{"compound": "WMo2VS8", "space_group": "Imm2", "method": "PBE", "remark": "doubtful: it includes the strain energy of another functional's geometry", "E_form [eV/atom]": -0.89}
{"compound": "ScBiFe2O6", "space_group": "R3, no. 146", "method": "PBEsol", "unit-cell edge length a [angstrom]": 5.276, "unit cell dimension c [angstrom]": 13.60, "crystallographic density Dx [g/cm^3]": 7.013, "average nearest-neighbour interatomic distance [angstrom]": 1.983}
{"compound": "Cs2GeI6", "space_group": "Fm-3m, no. 225", "system": "uniaxially strained by -3.6% along [110], zero transverse strain", "method": "SevenNet-0 (machine-learned potential)", "min. optical phonon freq. at Γ (imag. as negative) [cm^-1]": 16.71}
{"compound": "Na3Li3As2", "space_group": "P3m1", "method": "PBE", "remark": "without LO-TO splitting", "ω_max(Γ) [cm^-1]": 330}
{"compound": "SnZrS2Te2", "system": "sheet, +1.5% biaxial strain in its plane", "method": "PET-MAD-S 1.6 (machine-learned potential)", "total energy per atom referenced to zero strain [meV per atom]": 4.117, "avg. in-plane σ2D (tension > 0) [N/m]": 0.988}
{"compound": "Au4Li", "space_group": "R-3m, no. 166", "method": "PET-MAD-S 1.6 (machine-learned potential)", "polycrystalline shear modulus in the Voigt-Reuss-Hill approximation [GPa]": 23.20, "Hill-averaged Young's modulus [GPa]": 64.71, "single-crystal elastic constant C11 [GPa]": 161.1, "single-crystal elastic constant C12 [GPa]": 103.0, "single-crystal elastic constant C13 [GPa]": 71.61, "single-crystal elastic constant C33 [GPa]": 127.1}
{"compound": "CoFe", "space_group": "P-6m2, no. 187", "method": "EAM (force field)", "V/N [A^3/atom]": 11.3, "experiment": "CoFe (Pm-3m): volume 11.66 Å³/atom (diffraction)"}
{"compound": "LaTi2AlO6", "space_group": "Pmn2_1, no. 31", "method": "r²SCAN", "V/N [A^3/atom]": 11.3}
{"compound": "Ga4N3Cl3", "system": "sheet, -2% uniaxial strain along a shortest lattice vector", "method": "LDA", "transverse in-plane strain ε_trans [%]": 0.796}
{"compound": "B2 AlCo", "method": "PBEsol", "νH": 0.246, "polycrystalline P-wave velocity [km s⁻¹]": 7.458, "polycrystalline shear wave velocity [km s⁻¹]": 4.329, "θD^el [K]": 638.4, "experiment": "Debye temperature 630 K (calorimetric, adiabatic low-temperature calorimetry)"}
{"compound": "Au3CuIn4", "space_group": "P2/m, no. 10", "method": "PBEsol", "crystallographic density Dx [g/cm^3]": 11.01, "average nearest-neighbour interatomic distance [angstrom]": 2.715, "unit cell dimension c [angstrom]": 7.465, "β angle of the conventional unit cell [°]": 90.36, "mean distance between the indium site and the 6 closest atoms [angstrom]": 2.794}
{"compound": "ErNi4Ag", "space_group": "F-43m, no. 216", "system": "ε_biax = -1% in the (001) plane", "method": "PBEsol", "remark": "doubtful", "net spin moment [μB/atom]": 0.60}
{"compound": "GaY2N3", "space_group": "P3m1", "method": "LAK", "hole conductivity effective mass (directional harmonic mean) [m₀]": 2.362}
{"compound": "perovskite KMgF3", "space_group": "Pm-3m, no. 221", "system": "-1.5% axial strain in the [110] direction", "method": "PBEsol", "V/N [A^3/atom]": 12.6, "experiment": "unstrained KMgF3 (Pm-3m): volume 12.67 Å³/atom (diffraction)"}
{"compound": "ScNbO4", "space_group": "P-4m2", "method": "GW (G0W0@PBE)", "theoretical band gap Eg [eV]": 3.01, "experiment": "ScNbO4 (monoclinic wolframite-type, P2/c): band gap 4.8 eV (powder, UV-vis diffuse reflectance)"}
{"compound": "B1 NaCl", "method": "PBEsol0", "theoretical band gap Eg [eV]": 7.16, "experiment": "band gap 9.0 eV (approximate, optical absorption)"}
{"compound": "Co", "space_group": "Fm-3m", "system": "spins alternating (111) planes", "method": "PBE", "remark": "doubtful: it includes the strain energy of another functional's geometry", "total energy with respect to the ferromagnetically initialised solution [meV per Co atom]": 181.8}
{"compound": "4H-ZnS", "space_group": "P63mc", "method": "LDA", "V/N [A^3/atom]": 18.6, "experiment": "volume 19.81 Å³/atom (4-layer polytype, diffraction)"}
{"compound": "Fe2IrPtNi4", "space_group": "Pmm2", "method": "PBEsol", "crystallographic density Dx [g/cm^3]": 12.89, "average nearest-neighbour interatomic distance [angstrom]": 2.492, "unit-cell edge length a [angstrom]": 3.590, "b lattice parameter [angstrom]": 3.672, "unit cell dimension c [angstrom]": 7.172, "mean distance between the iridium site and the 12 closest atoms [angstrom]": 2.583}
{"compound": "HfSi3C2Ge2", "space_group": "Cm", "method": "MACE-MPA-0 (machine-learned potential)", "V/N [A^3/atom]": 14.9}
{"compound": "W2CoPt", "space_group": "Pmm2, no. 25", "method": "r²SCAN", "unit-cell edge length a [angstrom]": 2.700, "b lattice parameter [angstrom]": 4.371, "unit cell dimension c [angstrom]": 4.816, "crystallographic density Dx [g/cm^3]": 18.16, "average nearest-neighbour interatomic distance [angstrom]": 2.684}
{"compound": "ordered Sc0.5In0.25Al0.25N", "space_group": "P4/mmm, no. 123", "system": "-0.5% axial strain in the [001] direction", "method": "PBEsol", "total energy per atom referenced to zero strain [meV per atom]": 0.271, "stress along the uniaxial loading direction (positive for tension) [GPa]": -1.417}
{"compound": "Co2InSb", "space_group": "P2_1, no. 4", "system": "-1.5% axial strain in the [001] direction", "method": "r²SCAN", "d_max from Co to its first coordination shell [angstrom]": 3.236, "average Poisson strain [%]": 0.524}
{"compound": "GeZn2PSb", "space_group": "P4mm", "system": "at 3 GPa", "method": "PBE", "theoretical band gap Eg [eV]": 0.00}
{"compound": "ordered CoSi0.25Ge0.75", "space_group": "R3, no. 146", "method": "PBE", "unit-cell edge length a [angstrom]": 6.505, "unit cell dimension c [angstrom]": 7.894, "crystallographic density Dx [g/cm^3]": 8.296, "average nearest-neighbour interatomic distance [angstrom]": 2.350}
{"compound": "ordered In0.6Al0.4P", "space_group": "R3m, no. 160", "method": "PBE", "E_form [eV/atom]": -0.36}
{"compound": "GaBP2", "space_group": "P3m1, no. 156", "system": "ε_biax = +0.5% in the (0001) plane", "method": "PBEsol", "V/N [A^3/atom]": 15.7}
{"compound": "ordered Mg0.5Zn0.5O", "space_group": "P3m1, no. 156", "system": "ε_biax = +0.8% in the (0001) plane", "method": "PBE", "V/N [A^3/atom]": 12.4}
{"compound": "Ba3Zr2Te7", "space_group": "I4/mmm, no. 139", "method": "PBEsol", "density of states within about 0.4 eV of the Fermi energy [states/eV per atom]": 0.213}
{"compound": "MgZn2O3", "space_group": "P3m1, no. 156", "system": "ε_biax = +3% in the (10-10) plane", "method": "HSE06@PBE", "theoretical minimum vertical band gap [eV]": 2.792, "experiment": "MgZn2O3 (alloy, P63mc): band gap 3.99 eV (film, optical transmission)"}
{"compound": "bcc Mg", "method": "PET-MAD-S 1.6 (machine-learned potential)", "bulk modulus B0 [GPa]": 37, "experiment": "Mg (P63/mmc): bulk modulus 34 GPa (polycrystal, 293 K)"}
{"compound": "trigonal BaSi2", "space_group": "P-3m1", "method": "revPBE", "remark": "without LO-TO splitting", "ω_max(Γ) [cm^-1]": 378, "experiment": "BaSi2 (orthorhombic, Pnma): highest zone-centre phonon 486 cm⁻¹ (film, Raman microscopy)"}